First-principles data

At the DFT-PBE level, ramsdellite MnO2 (+1.5% isotropic strain within the (001) plane) (remark: doubtful) shows an electron effective mass of 2.00 m_0. According to LDA (VWN), rhombohedral PtMn (R-3m) (remark: not the ground state) has a net spin moment of 1.89 μB per atom. At the PBE+D3(BJ) level, trigonal TaWS2Se2 (P3m1) (-1.5% axial strain in the [11-20] direction) shows an a of 3.287 Å, a unit-cell edge length c of 12.37 Å, a crystal density of 8.499 g/cm^3, a mean nearest-neighbour (NN) spacing of 2.472 Å, a shortest center-to-vertex distance in the S coordination polyhedron of 2.418 Å and a longest S bond length in the first coordination shell of 2.455 Å. According to PW91+U, cubic spinel CuRh2O4 has a net spin moment of 0.11 μB per atom. According to DFT-r2SCAN, wurtzite BeO (+1% isotropic strain within the (0001) plane) has a strain energy of 2.278 meV per atom and an average in-plane stress (σ_xx + σ_yy)/2 (tensile > 0) of 5.225 GPa. At the SevenNet-l3i5 (machine-learned potential) level, tetragonal NaAgPdH4 (I-4m2) shows a cell volume per atom of 11.8 A^3/atom. According to GLLB-SC, a 2D slab of ordered W0.5Mo0.5S2 (remark: doubtful) has an orientationally averaged effective hole mass (harmonic average) of 2.279 m_0. At the DFT-PBEsol level, monoclinic ordered Ge0.25Si0.75 (C2) (-4.5% isotropic strain within the (001) plane) shows a strain energy of 45.23 meV per atom and an average in-plane stress (σ_xx + σ_yy)/2 (tensile > 0) of -7.281 GPa. At the rSCAN level, tetragonal CaNb2O6 (P42/mnm) shows an electron effective mass of 2.19 m_0. At the PET-OMat-S (machine-learned potential) level, tetragonal Ta3Nb4Ru7 (P4mm) (+2.25% isotropic strain within the (001) plane) shows a strain energy of 12.36 meV per atom and an average in-plane stress (σ_xx + σ_yy)/2 (tensile > 0) of 5.366 GPa. According to MACE-MPA-0 (machine-learned potential), monoclinic Mg2Cd3HgTe6 (Cm) (+3% isotropic strain within the (100) plane) has a strain energy of 6.610 meV per atom and an average in-plane stress (σ_xx + σ_yy)/2 (tensile > 0) of 0.980 GPa. According to MACE-MPA-0 (machine-learned potential), tetragonal Sr2ZrHfO6 (I4/m) (remark: without LO-TO splitting) has a highest optical phonon frequency at Γ of 775 cm^-1. According to MACE-MPA-0 (machine-learned potential), Heusler VCo2Al has a cell volume per atom of 11.9 A^3/atom. At the DFT-PBEsol level, cubic BaTiO3 (Pm-3m) (remark: doubtful) shows an orientationally averaged effective hole mass (harmonic average) of 1.117 m_0. According to DFT (LDA), MoNi2 (I4/mmm) has a calculated energy band gap of 0.00 eV. At the DFT-PBEsol level, tetragonal YNbO4 (P-4m2) shows a cell volume per atom of 11.3 A^3/atom. As measured, YNbO4 (C2/c) has a volume of 12.22 Å³/atom (diffraction). At the DFT-r2SCAN level, orthorhombic CsFeSnO4 (Imm2) shows a largest on-site spin moment of 3.960 Bohr magnetons. At the DFT (LDA) level, orthorhombic Sr2LaNbO6 (Pmm2) shows a calculated energy band gap of 2.31 eV. According to DFT-PBE, Cd8SSe4Te3 (P3m1) (-1% biaxial strain in the (0001) plane) has a cell volume per atom of 31.3 A^3/atom. At the DFT-PBE level, cubic HfSiO4 (F-43m) (-0.8% isotropic strain within the (001) plane) (remark: without LO-TO splitting) shows a highest optical phonon frequency at Γ of 1061 cm^-1. When unstrained HfSiO4 (I41/amd) is measured, the highest zone-centre phonon is 1018 cm⁻¹ (Raman spectroscopy). At the PET-OMat-S (machine-learned potential) level, tetragonal Ga2S2Te (I4/mmm) shows a single-crystal elastic constant C11 of -129.0 GPa, a single-crystal elastic constant C12 of 253.5 GPa, a single-crystal elastic constant C13 of 53.57 GPa, a single-crystal elastic constant C33 of 84.48 GPa and a single-crystal elastic constant C44 of -4.32 GPa. At the DFT-PBEsol level, rhombohedral ordered Sc0.5Al0.5N (R-3m) shows an ε(0) of 31.4. According to DFT-PBE, hexagonal RhSn (P63/mmc) has a lowest optical phonon frequency at Γ (imaginary shown as negative) of 135.7 cm^-1. According to GW (G0W0 from PBE), monoclinic SnPtS4 (P2/m) (-2.25% isotropic strain within the (001) plane) has a calculated energy band gap of 1.34 eV. At the DFT-r2SCAN level, tetragonal Li2TiMoO6 (P4/mmm) (remark: doubtful: the gap is so narrow that the bands may be crossed or inverted) shows a calculated lowest direct bandgap of 0.644 eV. At the BLYP level, SrMn2As2 (P-3m1) (+1.6% biaxial strain in the (0001) plane) shows a largest on-site spin moment of 4.004 Bohr magnetons. Experimentally, unstrained SrMn2As2 (trigonal CaAl2Si2-type, P-3m1) has an ordered moment of 3.6 μB (for Mn, neutron diffraction). According to DFT-PBEsol, tetragonal FeCo7 (P4/mmm) (-1.5% axial strain along [100] at fixed cross-section) has a mean density of states in a window of roughly ±0.2 eV centred on E_F of 1.117 states/eV per atom, a spin polarization P close to the Fermi level of -61.57 %, a largest on-site spin moment of 2.506 Bohr magnetons, a strain energy of 2.593 meV per atom and a uniaxial tensile stress (negative in compression) of -4.795 GPa. At the DFT-PBEsol level, W3MoSi8 (C2/m) (-1.5% uniaxial strain along [100]) shows a mean density of states in a window of roughly ±0.4 eV centred on E_F of 0.123 states/eV per atom, a strain energy of 4.352 meV per atom and a uniaxial tensile stress (negative in compression) of -6.939 GPa. According to MS2, a 2D slab of NbMoS4 has a mean density of states in a window of roughly ±0.2 eV centred on E_F of 0.433 states/eV per atom. At the DFT-PBEsol level, tetragonal Pb2ZrTiO6 (P4/mmm) (remark: doubtful) shows an electron effective mass of 0.27 m_0. According to DFT (LDA), PdNi3Ge2Si2 (Pm) (remark: doubtful: it includes the strain energy of another functional's geometry) has a heat of formation of -0.48 eV per atom. At the PBE0@PBE level, rhombohedral ordered Cs0.5K0.5Cl (R-3m) (ε_biax = +1% in the (0001) plane, all other strains zero) shows a calculated lowest direct bandgap of 7.047 eV.